Computed values

compound  symmetry  case  functional  cell volume per atom [A^3/atom]  observed
Sc<sub>2</sub>SiSe  P4/mmm, tetragonal  -  MS-B86bl  20.8  -
paramontroseite VO2  Pnma  -1.2% biaxial strain in the (010) plane  r²SCAN  10.3  unstrained VO2 (Pnma): volume 11.21 Å³/atom (diffraction)
AgInZrSe3  P21/m  -  HSE  25.8  -
MgTiRuIr  F-43m  +2% biaxial strain in the (111) plane  r²SCAN  14.9  -
cesium thallium barium bromide CsTlBa<sub>2</sub>Br<sub>6</sub>  R3, rhombohedral  -  WC  43.6  -
akimotoite (MgSiO<sub>3</sub>)  -  +0.75% uniaxial strain along [1-100]  rigid-ion Morse (force field)  9.3  unstrained MgSiO3 (R-3): volume 8.75 Å³/atom (diffraction)
zinc tin selenide Zn<sub>2</sub>SnSe<sub>4</sub>  I-42m, tetragonal  -  r2SCAN+D3(BJ)  25.2  -
SrMgBeN2  I4mm  -  GGA-PBEsol  14.4  -